Calculated properties

formula & space group & system & method & result & observed \\
\hline
Mn2 Na11 O9 Tl3 & P3 & - & PBE+U & largest spin moment on one atom 4.500 μB & - \\
Br4 Cs6 O1 & R-3c & same cell size and shape as Cs$_6$OCl$_4$ & PW91 & computed smallest direct gap 2.019 eV & - \\
Sn1 Ti3 & Pm-3m & under uniaxial strain of +1.5% in the [001] direction & PBEsol & volume 17.4 Å³ per atom & - \\
Mg1 Pb1 S2 & P3m1 & - & PBEsol & formation energy -0.83 eV per atom & - \\
Al2 Ga1 In3 Sb6 & Cm & under uniaxial strain of +2.4% in the [100] direction & PBEsol & longest distance from In to its first shell of neighbours 2.852 Å; mean transverse strain -0.528 % & - \\
Ag1 Au1 K4 P2 & Cm & - & r2SCANh & computed band gap 1.74 eV & - \\
Sn3GeS8 & P2/m & on the lattice of Sn3GeSe8 & rev-vdW-DF2 & computed band gap 0.49 eV & - \\
Co2 Cu1 Ga1 O4 & C2/m & +2.4% isotropic strain within the (100) plane & LDA & volume 10.0 Å³ per atom & - \\
Fe1 Ge2 & Fmmm & biaxially strained by +2% in the (001) plane, cell otherwise fixed & PBEsol & density of states within about 0.4 eV of the Fermi level 0.461 states/eV per atom; largest spin moment on one atom 1.383 μB; mean in-plane stress, positive in tension 6.440 GPa & unstrained Fe1 Ge2 (I4/mcm): ordered moment = 1.2 μB (for Fe) \\
Fe1 Ga16 Mn9 & R3m & - & PBE & net magnetic moment 0.06 μB per atom & - \\
C14 Laves phase TiFe2 & P63/mmc & -4.5% biaxial strain in the (0001) plane, other dimensions held & PBEsol & mean distance to the nearest neighbour 2.345 Å; shortest distance from Ti to its first shell of neighbours 2.618 Å; longest distance from Ti to its first shell of neighbours 2.803 Å & - \\
Ni1 Pt1 & P2 & - & PBE & shortest distance from Pt to another atom 2.608 Å & - \\
Nb1 O4 V1 & Cmmm & under uniaxial strain of -3% in the [100] direction & PBEsol & volume 10.6 Å³ per atom & - \\
Ba2 Co1 O6 W1 & Fm-3m & - & PBEsol & density of states within about 0.2 eV of the Fermi level 0.460 states/eV per atom; spin polarisation near the Fermi level -100 %; largest spin moment on one atom 2.551 μB & ordered moment = 2 μB (for Co, at 2 K, by neutron diffraction, on a powder) \\
Al1 N3 Sc1 Y1 & P3m1 & same cell size and shape as YScGaN$_3$ & r2SCAN & shear modulus (Hill average) 100.4 GPa; Young's modulus (Hill average) 253.8 GPa; elastic constant C11 330.0 GPa; elastic constant C12 119.0 GPa; elastic constant C13 77.05 GPa & - \\
Ta2TiVC4 & C2/m & - & PBEsol & lattice constant a 10.12 Å; lattice constant b 3.077 Å; lattice constant c 5.328 Å; density 10.34 g/cm³; mean distance to the nearest neighbour 2.150 Å; β of the conventional cell 100.1 ° & - \\